r2SCAN meta-GGA gives substitutional P on the O site (next to 2 Al) in YAlO3 (No. 146) (16.7% P) a theoretical maximum bandgap in the neighbourhood of the Fermi energy of 2.233 eV and a theoretical E_gap (HOMO-LUMO) of 0.554 eV. DFT (PBE) predicts that AlB2-type YB2 has a lattice parameter a of 3.294 Å, a c lattice constant of 3.859 Å, a calculated density of 5.062 g/cm^3, a mean nearest-neighbour distance of 2.171 Å and an avg. distance from Y to its 12 NNs of 2.709 Å. Experiment gives YB2 (P6/mmm) a = 3.304, c = 3.843 Å (polycrystal, X-ray diffraction) and a density of 5.07 g/cm³ (AlB2 type, X-ray density). DFT-LDA predicts that the (11-20) surface of Ga2AlP3 (P3m1) (7.8 Å film) (remark: doubtful: it includes the strain energy of another functional's geometry) has a surface energy σ of 1.01 J/m2. DFT (PBEsol) predicts that the (11-20) surface of PtSeTe (P3m1) (7.8 Å film) has a surface energy σ of 1.00 J/m2. DFT (PBE) predicts that zinc blende BP (No. 216) has a lattice parameter a of 4.545 Å, a calculated density of 2.955 g/cm^3, a mean nearest-neighbour distance of 1.968 Å and a closest atom–atom distance of 1.968 Å. In the lab, it shows a = 4.538 Å and a density of 2.97 g/cm³ (cubic). optB86b-vdW predicts that PtCuAsS2 (No. 36) has a density of states N(E) averaged over approximately EF ± 0.4 eV of 0.204 states/eV per atom. DFT (PBEsol) gives N substituting for O (3-fold site) in ZnWO4 (P2/c) (6.25% N) a net magnetic moment of the simulation cell (spin only) of 1 Bohr magnetons and a maximum atom-resolved spin moment of 0.540 Bohr magnetons. PBE+D3(BJ) gives VSnS3Se (No. 11) a lattice parameter a of 6.374 Å, a unit cell dimension b of 3.472 Å, a c lattice constant of 11.06 Å, a calculated density of 4.679 g/cm^3, a mean nearest-neighbour distance of 2.435 Å and an angle between the a and c axes of the conventional cell of 91.67 deg. revPBE gives a neutral Pd vacancy in PdSe2 (Pa-3) (24-atom cell, Pd-rich) (remark: doubtful: it includes the strain energy of another functional's geometry) a formation energy of 0.57 eV. PET-OMat-S (machine-learned potential) gives a neutral Si vacancy defect in hexagonal Ta5Si3 (No. 193) (32-atom cell, Ta-rich) a formation energy of 1.94 eV. r2SCAN meta-GGA predicts that an isolated sheet of Bi5SbTe9 has a CBM depth below vacuum of 4.36 eV. r2SCAN meta-GGA predicts that the (100) surface of Mn2RuPtP2 (Pmn21) (7.3 Å film) has an E_vac − EF of 4.82 eV.